First-principles data

Nb in Im-3m, +0.8% biaxial strain in the (110) plane | optB88-vdW | volume per atom: 18.3 Å³ per atom [observed: unstrained Nb (Im-3m): volume 17.98 Å³/atom (diffraction)]
MoTaSeTe3 in P3m1 | PBEsol+DMFT | largest long-lived d-shell local moment in the paramagnetic state: 0.094 μ_B | largest instantaneous d-shell moment m_inst: 1.808 μ_B | quasiparticle mass renormalisation: 1.007
Hf₂CBi in P6₃/mmc | hybrid DFT (HSE06) | calculated bandgap: 0.00 eV
Mg2Fe3Al in R-3m | DFT (PBEsol) | net magnetization: 0.95 μB per atom
Ag₂AlGaGeO₆ in C2 | DFT (r2SCAN) | average nearest-neighbor distance at the 6-coordinate Al site: 1.920 Å
SiS₂ in C222₁ | HISS | calculated minimum direct band gap: 4.287 eV | hole effective mass m_h* harmonically averaged over directions: 1.336 mₑ
Mn3WO6 in R-3 | DFT (PBEsol) (remark: not the ground state; doubtful: two programs disagree under PBEsol) | power reflection coefficient at 589 nm: 14.37 % | k (589 nm): 0.761 | k (193 nm): 1.242
Sr₂BiSbO₆ in C2/m | DFT (PBEsol) | B_0: 132 GPa
Mo₄NiGaS₈ in F-43m | MACE-MPA-0 (machine-learned potential) | formation enthalpy: -0.72 eV per atom
Sb4Ta2O11 in P-1, +1.5% biaxial strain in the (001) plane | DFT (r2SCAN) | volume per atom: 15.0 Å³ per atom
Ni₂In in Pnma | PET-MAD-S 1.6 (machine-learned potential) | volume per atom: 13.5 Å³ per atom [observed: Ni2In (P63/mmc): volume 12.97 Å³/atom (diffraction)]
Hf8Ru3Ni in P4/mmm | PET-OMat-S (machine-learned potential) | Voigt–Reuss–Hill shear modulus: 60.67 GPa | VRH Young's modulus: 159.5 GPa | C11: 265.4 GPa | C12: 84.75 GPa | C13: 98.68 GPa | C33: 201.2 GPa
Ga₇AlTe₂Se₆ in P3m1, external pressure of 2 GPa | HSE06+D3 | unit-cell parameter a: 3.794 Å | c: 31.62 Å | mass density: 5.242 g/cm3 | average nearest-neighbour interatomic distance: 2.461 Å | minimum first-shell coordination distance d_min of Se: 2.446 Å | maximum distance from Se to its first-shell neighbors: 2.465 Å
Cu2MoCl6 in R-3 | rev-vdW-DF2 | formation enthalpy: -0.82 eV per atom
CaB₂F₈ in P-3m1, -0.8% (0001) biaxial strain | DFT (LDA) (remark: doubtful: it relaxed to a cell whose proportions differ from the given one's by over 8%) | calculated minimum direct band gap: 8.228 eV
Ta₃Mo₅ in Imm2 | EAM (force field) | Voigt–Reuss–Hill shear modulus: 98.75 GPa | VRH Young's modulus: 259.8 GPa | Hill-averaged Poisson ratio: 0.316 | polycrystalline longitudinal elastic wave velocity v_l: 5.323 km/s | transverse sound velocity v_t of the polycrystalline aggregate: 2.763 km/s | θ_D from elastic constants: 362.3 K
Ti₄Co₂AgIn₄ in P2/m, -2.4% (001) biaxial strain | DFT (r2SCAN) | unit-cell parameter a: 7.063 Å | lattice parameter b: 3.007 Å | c: 8.860 Å | mass density: 7.756 g/cm3 | average nearest-neighbour interatomic distance: 2.566 Å | minimum first-shell coordination distance d_min of Ti: 2.410 Å
Al4PAs3 in Amm2 | DFT (r2SCAN) | formation enthalpy: -0.66 eV per atom
Zr₂Pt₂GaBi in I-42d, -1% (110) biaxial strain | hybrid DFT (HSE06) | out-of-plane strain ε_⊥ for the (110) orientation: 0.818 %
Ga₂AlB₂As₅ in Cm, +0.5% (010) biaxial strain | AK13 | calculated minimum direct band gap: 1.551 eV
Lu₃InO₆ in R-3 | DFT (r2SCAN) | calculated minimum direct band gap: 3.955 eV
Ca2RuTaO6 in C2/m | DFT (r2SCAN) | volume per atom: 11.9 Å³ per atom
C24H56BiI9N4 in P-1, +1.5% uniaxial strain along [010] | hybrid DFT (HSE06) | calculated minimum direct band gap: 2.908 eV | hole effective mass m_h* harmonically averaged over directions: 2.878 mₑ | elastic strain energy: 0.088 meV per atom [observed: unstrained C24H56BiI9N4 (P-1): optical gap 1.58 eV (absorption onset)]
TiCo₆Ge₆ in P6/mmm, -1% [11-20] uniaxial strain | DFT (r2SCAN) | unit-cell parameter a: 4.982 Å | c: 7.621 Å | mass density: 8.538 g/cm3 | average nearest-neighbour interatomic distance: 2.417 Å | minimum first-shell coordination distance d_min of Ti: 2.538 Å | maximum distance from Ti to its first-shell neighbors: 3.133 Å
Na₂BaSrB₂O₆ in Cm | DFT (PBEsol) | m_e*: 0.51 mₑ
YLu₂Sc₃Pd₆ in Immm, +1% [001] uniaxial strain | DFT (r2SCAN) | N(E) within ~0.4 eV of E_F: 0.600 states/eV per atom | elastic strain energy: 0.614 meV per atom | uniaxial stress (tension positive): 0.992 GPa
Cs₅KSb₂ in P-6m2 | DFT (r2SCAN) (remark: doubtful) | hole effective mass m_h* harmonically averaged over directions: 1.574 mₑ
ZrRh₈ in I4/mmm | PET-OMat-S (machine-learned potential) | C44: 143.0 GPa | Hill-averaged Poisson ratio: 0.286 | polycrystalline longitudinal elastic wave velocity v_l: 5.674 km/s | transverse sound velocity v_t of the polycrystalline aggregate: 3.104 km/s | θ_D from elastic constants: 420.1 K
Hg₂SeTe in Pmmn | DFT (PBEsol) | N(E) within ~0.2 eV of E_F: 0.516 states/eV per atom
LaIrSbO₆ in P312, -1.5% (0001) biaxial strain | LDA (VWN) | net magnetization: 0.10 μB per atom
Cu₂GaFeO₄ in P-6m2, shear strain of +0.75% between the [1-100] and [0001] directions | DFT (r2SCAN) | net magnetization: 0.62 μB per atom
Mg2Sc2Ti in I4/mmm | DFT (PBEsol) | B_0: 56 GPa